Calculated properties

| formula | symmetry | system | experiment | theory | remark | result |
|---|---|---|---|---|---|---|
| ordered In0.25Ga0.75S | - | atomically thin sheet | - | RPBE | doubtful | ionization energy 6.3 eV |
| Re3WB8 | #8 | - | - | DFT-PBEsol | - | lattice constant a 5.794 Å; lattice constant b 15.07 Å; lattice constant c 2.894 Å |
| InTe | R3m | sheet, 2 layers | InTe (P63/mmc): band gap 2.1 eV (film, 1 layer, scanning tunnelling spectroscopy) | SCAN | - | computed smallest direct gap 1.252 eV |
| Nb2TiHfSr4O12 | #139 | - | - | PBEsol+U | doubtful: it includes the strain energy of another functional's geometry | energy of mixing from Sr2TiNbO6 and Sr2HfNbO6 in the P4/mmm structure -2.075 meV/atom |